Simulation summary

[DFT-PBEsol] tetragonal In₂SbAs (#115): average volume per atom = 31 Å^3/atom
[MACE-MPA-0 (machine-learned potential)] orthorhombic Cd₃ZnSSeTe₂ (#25): incompressibility = 43 GPa
[DFT-PBE] trigonal Al₂ScGa₃N₆(101̄0) slab (#157), 9.8 Å slab: valence band maximum below the vacuum level = 5.9 eV
[hybrid DFT (HSE06)] tetragonal PdK₂Cl₄ (#123), Sr(K) center, biaxial ε∥ = +0.75% on (001), doping level 1/8: highest spin magnetic moment among all atomic sites = 0.185 Bohr magnetons
[RPBE] InAs, (110)-cut slab, around 13 Å in thickness: electron affinity χ = 4.2 eV
[DFT-PBEsol] MnP (Pnma): average volume per atom = 12 Å^3/atom [measured: volume = 12.34 Å³/atom (diffraction)]
[DFT (LDA)] orthorhombic SnGeSe₂ (#31): incompressibility = 39 GPa
[DFT-PBE] orthorhombic GaInN₂(010) slab (#26), 5.9 Å slab: ⟨dNN⟩ = 1.974 Å, vertical distance between the film's topmost and bottommost nuclei = 3.791 Å, minimum distance between any two atoms = 1.935 Å
[DFT (LDA)] trigonal Sn₂S₃Se (#156), Snᵢ× center, 24-atom supercell, elemental reference states: ΔEf = 0.6 eV
[DFT (LDA)] monoclinic InI (#15), Zn(In) center, substituted fraction x = 1/14 (remark: doubtful: it includes the strain energy of another functional's geometry): substitution energy = 1.0 eV
[DFT-PBEsol] monoclinic TiHfSiGe(010) slab (#6), 9.2 Å slab: work function φ = 3.9 eV
[DFT-PBE] PtNi3Si4 (Pm), neutral Pt-on-Ni antisite (site 3 of 3), 32-atom cell: DOS near EF (about ±0.4 eV) = 0.273 states/eV per atom
[DFT-PBE] α-cristobalite SiO2 (P41212), (001) surface, 8.9 Å film: theoretical direct band gap = 3.600 eV [measured: bulk SiO2 (P42/mnm): optical gap = 8.75 eV (single crystal, 290 K, optical absorption threshold)]
[vdW-DF-cx] β-MgCl₂ (#164): elastic stiffness c44 = 6.36 GPa, Hill-averaged Poisson ratio = 0.227
[HSE06@PBE] monoclinic AlIn₃P₄(010) slab (#8), 6.2 Å slab: electron affinity χ = 4.4 eV
[PW91] Si: theoretical band gap Eg = 0.6 eV [measured: band gap = 1.1 eV (bulk)]
[PW91] rock-salt ZrN (Fm-3m), (001) surface, 6.8 Å film (remark: doubtful: it includes the strain energy of another functional's geometry): γ_surf = 1.4 J/m2
[RPBE] monoclinic TiSc₂SiO₇ (#8) (remark: doubtful: it includes the strain energy of another functional's geometry): formation energy from the elements = -3.0 eV per atom
[r2SCAN+rVV10] tetragonal HfPbBa₂O₆ (#123), F(O) center (next to 1 Hf and 1 Pb), substituted fraction x = 1/24 (remark: doubtful): theoretical max. energy gap near EF = 1.432 eV
[DFT-PBEsol] orthorhombic NiCoGeSi (#31), Si(Ge)× center, 32-atom supercell: DOS near EF (about ±0.4 eV) = 0.375 states/eV per atom
[HSE03] monoclinic TiHfO₄(010) slab (#11), 7.7 Å slab: theoretical band gap Eg = 5.2 eV [measured: TiHfO4 (orthorhombic, Pbcn): optical gap = 3.42 eV (nanostructure, nanocrystalline sputtered film, allowed indirect transition, optical transmission)]
[HSEsol] rhombohedral WTeO₆(101̄0) slab (#148), 7.3 Å slab: valence band maximum below the vacuum level = 9.1 eV
[SevenNet-l3i5 (machine-learned potential)] Ruddlesden-Popper PbBa₂O₄: average volume per atom = 19 Å^3/atom [measured: volume = 17.53 Å³/atom (diffraction)]
[vdW-DF2] hexagonal TiSSe (#186), two-dimensional (2D) nanosheet, 2L: DOS near EF (about ±0.2 eV) = 0.235 states/eV per atom
[DFT-PBE] B2 CoFe (Pm-3m), (110) surface, 11.9 Å film: DOS near EF (about ±0.2 eV) = 0.664 states/eV per atom, spin polarisation of the electronic states near the Fermi level = -52.58 %, highest spin magnetic moment among all atomic sites = 2.840 Bohr magnetons
[HSE06@PBE] monoclinic SnPb₂O₃ (#11), two-dimensional (2D) nanosheet, 1 ML: electron affinity χ = 1.9 eV
[DFT-PBE] monoclinic Cs₄Te₅Se (#8): orientationally averaged effective hole mass (harmonic average) = 1.914 mₑ, alloy formation enthalpy from the Cc parent compounds Cs₂Te₃ and Cs₂Se₃ = 20.76 meV per atom
[hybrid DFT (HSE06)] GeAsSe (Pnna), sheet, 2 layers: theoretical direct band gap = 2.554 eV
[DFT-PBE] trigonal AlW₂Hf₂C₃ (#164), W(Hf)× center (3-fold site), 48-atom supercell, elemental reference states: ΔEf = 1.2 eV
[PET-OMat-S (machine-learned potential)] cubic AlAuLaMg(110) slab (#216), 10.2 Å slab: γ_surf = 0.7 J/m2
[DFT-PBEsol] L10 NiCo(110) slab, 8.6 Å slab: ⟨dNN⟩ = 2.392 Å, vertical distance between the film's topmost and bottommost nuclei = 6.795 Å, minimum distance between any two atoms = 2.375 Å
[GLLB-SC] CuPt-ordered GaAlAs2 (R3m), (11-20) surface, 8.0 Å film: theoretical direct band gap = 2.336 eV